trigonal CaBeNH (#156) / r2SCAN+SOC / atomic volume 10.2 A^3/atom
ScAs (P63/mmc) / revTPSS / atomic volume 20.9 A^3/atom; vs measured: ScAs (Fm-3m): volume 20.39 Å³/atom (diffraction)
hexagonal Nb4HgC2As (#187) / DFT (PBEsol) / atomic volume 14.7 A^3/atom
cubic calcium titanate / DFT (PBEsol) / atomic volume 11.4 A^3/atom; vs measured: CaTiO3 (Pnma): volume 11.18 Å³/atom (diffraction)
rhombohedral Pd2NiSn4 (#166) / PET-OMat-S (machine-learned potential) / atomic volume 20.9 A^3/atom
rhombohedral ordered In0.2Al0.8As0.8Sb0.2 (#160), +1% biaxial strain in the (0001) plane / DFT (PBEsol) / atomic volume 25.5 A^3/atom
rhombohedral SnPb4Se5 (#166) / HSE06 hybrid DFT / atomic volume 28.9 A^3/atom
tetragonal tungsten trioxide (#129) / HSE06 hybrid DFT / atomic volume 13.9 A^3/atom; vs measured: volume 13.83 Å³/atom (diffraction)
tetragonal HfCoIn5 (#123) / HSE06 hybrid DFT / atomic volume 20.7 A^3/atom
rhombohedral ordered CaNiSi0.75Ge0.25 (#146), +3% biaxial strain in the (0001) plane / DFT (PBEsol) / atomic volume 19.4 A^3/atom
HfSnS2Te2 (Imma), +1.2% biaxial strain in the (001) plane / PET-MAD-S 1.6 (machine-learned potential) / atomic volume 27.9 A^3/atom
rhombohedral ordered Mg0.25Cd0.75S0.5Se0.5 (#160) / HSE06 hybrid DFT / atomic volume 26.5 A^3/atom
monoclinic BeSnPSb (#9) / PET-MAD-S 1.6 (machine-learned potential) / atomic volume 23.6 A^3/atom
CaF2-type platinum dialuminide, +2% uniaxial strain along [111] / DFT (PBEsol) / atomic volume 17.2 A^3/atom; vs measured: unstrained PtAl2 (Fm-3m): volume 17.20 Å³/atom (diffraction)
orthorhombic TaPt2 (#71) / PET-OMat-S (machine-learned potential) / atomic volume 16.1 A^3/atom; vs measured: TaPt2 (Cmcm): volume 15.90 Å³/atom (diffraction)
monoclinic TiSb3P (#6), +2% uniaxial strain along [010] / PET-OMAD-S (machine-learned potential) / atomic volume 23.4 A^3/atom
MnCu5As (P4/mmm), at 5 GPa / PET-OMat-S (machine-learned potential) / atomic volume 13.3 A^3/atom
HfCoPdIn (P-43m) / DFT (PBEsol) / atomic volume 15.9 A^3/atom
weberite-type Gd3NbO7 (#20), at 10 GPa / SevenNet-l3i5 (machine-learned potential) / atomic volume 13.2 A^3/atom
orthorhombic Al5CoPd3Pt (#25) / r2SCAN meta-GGA / atomic volume 13.7 A^3/atom
tetragonal BeZnTe2 (#115), +0.75% biaxial strain in the (001) plane / WC / atomic volume 25.0 A^3/atom
hexagonal Mg3GaN3 (#194) / PET-OMat-S (machine-learned potential) / atomic volume 14.2 A^3/atom
tetragonal La2ZrN2Se2 (#139) / DFT (PBEsol) / atomic volume 19.7 A^3/atom
cubic VWFe4 (#216) / PET-OMat-S (machine-learned potential) / atomic volume 12.1 A^3/atom
monoclinic AuAl (#11), +1.5% uniaxial strain along [001] / PET-OMAD-S (machine-learned potential) (remark: doubtful: it relaxed to a cell whose proportions differ from the given one's by over 8%) / atomic volume 17.0 A^3/atom
hexagonal SrAl2P2 (#194) / PET-OMAD-S+D3(BJ) (machine-learned potential) / atomic volume 21.5 A^3/atom
hexagonal RbLuTe2 (#194) / HSE06 hybrid DFT / atomic volume 36.5 A^3/atom
hexagonal ordered Sn0.5Ge0.25Si0.25 (#187) / PET-OMAD-S (machine-learned potential) / atomic volume 27.7 A^3/atom
monoclinic CaNb2S6 (#12), -3% uniaxial strain along [100] / DFT (PBEsol) / atomic volume 23.5 A^3/atom
tetragonal TaTi6 (#139) / DFT (PBEsol) / atomic volume 16.7 A^3/atom
trigonal Mn6SSeTe4 (#156) / DFT (PBEsol) / atomic volume 27.7 A^3/atom
VFeCoGa (F-43m), -1.6% uniaxial strain along [001] / SevenNet-l3i5 (machine-learned potential) / atomic volume 11.8 A^3/atom